Simulation summary

Q: What does r²SCAN+rVV10 give for Y₂MgTe₄ (R3̄m, no. 166)?
A: The volume is 32 A^3/atom.

Task: estimate the optB86b-vdW result for HgGa2Se2 (R-3m).
Answer: volume 27 A^3/atom

Q: What does r²SCAN+rVV10 give for ScSiI (P3̄m1, no. 164)?
A: The volume is 25 A^3/atom.

Task: estimate the r²SCAN+rVV10 result for In₄SnSe₈ (P4̄, no. 81).
Answer: volume 29 A^3/atom

Task: estimate the r²SCAN+rVV10 result for Mg₂Sn₂Sb₃P (C2, no. 5).
Answer: volume 32 A^3/atom

Q: What does r²SCAN+rVV10 give for Cu₂HgGeTeSe₃ (Cm, no. 8)?
A: The volume is 24 A^3/atom.

Task: estimate the r²SCAN result for U2NiSb4 (P-4m2).
Answer: volume 25 A^3/atom

Task: estimate the r²SCAN result for D019 WIr3 (P63/mmc).
Answer: volume 14 A^3/atom
In the lab, it shows a volume of 14.35 Å³/atom (diffraction).